HfFe2 (space group Fd-3m), spins ferromagnetic
functional: DFT (PBEsol)
lattice constant a: 6.873 Å
crystal density: 11.87 g/cc
average nearest-neighbour interatomic distance: 2.570 Å
expt.: HfFe2 (C15, Fd-3m): a = 7.028 Å (298 K)

monoclinic PdNiSi2 (space group P2_1/m)
functional: DFT (PBE)
lattice constant a: 5.417 Å
b lattice parameter: 3.414 Å
c: 5.922 Å
crystal density: 6.711 g/cc
average nearest-neighbour interatomic distance: 2.350 Å
conventional unit cell angle β: 90.45 degrees

monoclinic Mn4Pd2AlBi (space group Cm)
functional: DFT (PBEsol)
remark: not the ground state
lattice constant a: 8.930 Å
b lattice parameter: 3.842 Å
c: 7.792 Å
crystal density: 9.171 g/cc
average nearest-neighbour interatomic distance: 2.651 Å
conventional unit cell angle β: 115.1 degrees

SrPbTi2O6 (space group I-42m), +3% uniaxial strain along [001]
functional: DFT (PBE)
lattice constant a: 5.530 Å
c: 8.158 Å
crystal density: 6.476 g/cc
average nearest-neighbour interatomic distance: 2.125 Å
shortest bond length from Sr to its first coordination sphere: 2.678 Å
maximum distance from Sr to its first-shell neighbors: 2.980 Å

Al4C2Ge (space group R3m), at 16 GPa
functional: DFT-LDA
lattice constant a: 3.102 Å
c: 31.03 Å
crystal density: 3.942 g/cc
average nearest-neighbour interatomic distance: 2.026 Å
shortest bond length from Ge to its first coordination sphere: 2.397 Å
maximum distance from Ge to its first-shell neighbors: 2.397 Å

GaSe, 2D sheet
functional: DFT (PBE)
lattice constant a: 3.814 Å
average nearest-neighbour interatomic distance: 2.483 Å
separation of the outermost nuclei along the surface normal: 4.821 Å

breithauptite (NiSb) (space group P6_3/mmc)
functional: DFT (PBEsol)
lattice constant a: 3.914 Å
c: 5.078 Å
crystal density: 8.896 g/cc
average nearest-neighbour interatomic distance: 2.565 Å
shortest interatomic distance involving Ni: 2.539 Å
expt.: a = 3.942, c = 5.155 Å (NiAs type), density 8.74 g/cm³ (hexagonal, 298 K)

tetragonal ordered In0.5Ga0.5Se (space group P4/mmm), biaxial ε∥ = +3%, (001) plane
functional: DFT (PBEsol)
lattice constant a: 4.092 Å
c: 5.517 Å
crystal density: 6.157 g/cc
average nearest-neighbour interatomic distance: 2.758 Å
shortest bond length from Se to its first coordination sphere: 2.758 Å
maximum distance from Se to its first-shell neighbors: 2.893 Å

cubic Mo3Co3C (space group Fd-3m)
functional: DFT (PBE)
lattice constant a: 11.04 Å
expt.: a = 11.058 Å (295 K, time-of-flight powder neutron diffraction)

tetragonal ScInSe3 (space group I-4m2), biaxial ε∥ = -1.5%, (001) plane
functional: DFT (PBEsol)
lattice constant a: 3.812 Å
c: 17.37 Å
crystal density: 5.221 g/cc
average nearest-neighbour interatomic distance: 2.596 Å
shortest bond length from In to its first coordination sphere: 2.540 Å
maximum distance from In to its first-shell neighbors: 2.540 Å

VAsO5 (space group Pmn21), -1.5% biaxial strain in the (001) plane
functional: PBE+D3(BJ)
lattice constant a: 3.542 Å
b lattice parameter: 4.603 Å
c: 11.10 Å
crystal density: 3.777 g/cc
average nearest-neighbour interatomic distance: 1.714 Å
shortest bond length from O to its first coordination sphere: 1.584 Å

trigonal GaAl2PAs2 (space group P3m1), uniaxial [0001] strain of -1.5%
functional: DFT (PBE)
lattice constant a: 4.012 Å
c: 9.660 Å
crystal density: 3.755 g/cc
average nearest-neighbour interatomic distance: 2.424 Å
shortest bond length from As to its first coordination sphere: 2.456 Å
maximum distance from As to its first-shell neighbors: 2.463 Å

SnGe (space group R3m), +1% biaxial strain in the (0001) plane
functional: DFT (PBEsol)
lattice constant a: 4.355 Å
c: 53.37 Å
crystal density: 5.439 g/cc
average nearest-neighbour interatomic distance: 2.613 Å
shortest bond length from Sn to its first coordination sphere: 2.648 Å
maximum distance from Sn to its first-shell neighbors: 2.824 Å

orthorhombic ordered CaMg1.75Zn0.25 (space group Amm2), biaxial ε∥ = +2%, (001) plane
functional: DFT (PBEsol)
lattice constant a: 9.903 Å
b lattice parameter: 6.280 Å
c: 10.45 Å
crystal density: 2.022 g/cc
average nearest-neighbour interatomic distance: 3.146 Å
shortest bond length from Zn to its first coordination sphere: 2.944 Å

SnGe2SiO8 (space group Immm)
functional: DFT (PBEsol)
lattice constant a: 5.850 Å
b lattice parameter: 6.257 Å
c: 6.387 Å
crystal density: 5.967 g/cc
average nearest-neighbour interatomic distance: 1.851 Å
shortest bond length from Si to its first coordination sphere: 1.772 Å

tetragonal SnS2 (space group I-42d)
functional: DFT (PBE)
lattice constant a: 6.139 Å
c: 9.852 Å
crystal density: 3.271 g/cc
average nearest-neighbour interatomic distance: 2.434 Å
shortest bond length from S to its first coordination sphere: 2.434 Å
maximum distance from S to its first-shell neighbors: 2.434 Å
expt.: SnS2 (P-3m1): density 4.49 g/cm³

orthorhombic CdCO (space group I2_12_12_1), biaxial ε∥ = +1%, (001) plane
functional: DFT (PBEsol)
lattice constant a: 3.763 Å
b lattice parameter: 6.498 Å
c: 8.571 Å
crystal density: 4.451 g/cc
average nearest-neighbour interatomic distance: 1.678 Å
shortest bond length from C to its first coordination sphere: 1.430 Å

ZrV2SSe5 (space group P3m1), -3.6% biaxial strain in the (0001) plane
functional: PBE+D3(BJ)
lattice constant a: 3.348 Å
c: 17.90 Å
crystal density: 5.924 g/cc
average nearest-neighbour interatomic distance: 2.504 Å
shortest bond length from Se to its first coordination sphere: 2.482 Å
maximum distance from Se to its first-shell neighbors: 2.649 Å

monoclinic SnPbSi2Ge4 (space group Pm)
functional: DFT (PBE)
lattice constant a: 7.343 Å
b lattice parameter: 4.183 Å
c: 13.90 Å
crystal density: 5.306 g/cc
average nearest-neighbour interatomic distance: 2.504 Å
conventional unit cell angle β: 99.64 degrees

rhombohedral Mn2CoWO6 (space group R3)
functional: PBE+U
lattice constant a: 5.312 Å
c: 14.41 Å

CaF2 (space group Fm-3m)
functional: DFT (r2SCAN)
lattice constant a: 5.451 Å
crystal density: 3.201 g/cc
average nearest-neighbour interatomic distance: 2.360 Å
shortest bond length from Ca to its first coordination sphere: 2.360 Å
maximum distance from Ca to its first-shell neighbors: 2.360 Å
expt.: a = 5.463 Å (fluorite type), density 3.181 g/cm³ (fluorite, 293 K, X-ray density)

rhombohedral NaAsNCl (space group R3m)
functional: DFT (r2SCAN)
lattice constant a: 3.308 Å
c: 20.22 Å
crystal density: 3.832 g/cc
average nearest-neighbour interatomic distance: 2.363 Å

InVP2I2 (space group P-6m2), -0.5% biaxial strain in the (0001) plane
functional: PBE+D3(BJ)
lattice constant a: 3.745 Å
c: 12.31 Å
crystal density: 5.347 g/cc
average nearest-neighbour interatomic distance: 2.669 Å
shortest bond length from V to its first coordination sphere: 2.427 Å
maximum distance from V to its first-shell neighbors: 2.427 Å

orthorhombic Ag3AuCu2Sn2 (space group Amm2), biaxial ε∥ = -1.5%, (001) plane
functional: DFT (PBEsol)
lattice constant a: 4.528 Å
b lattice parameter: 5.830 Å
c: 10.16 Å
crystal density: 10.96 g/cc
average nearest-neighbour interatomic distance: 2.769 Å
shortest bond length from Cu to its first coordination sphere: 2.668 Å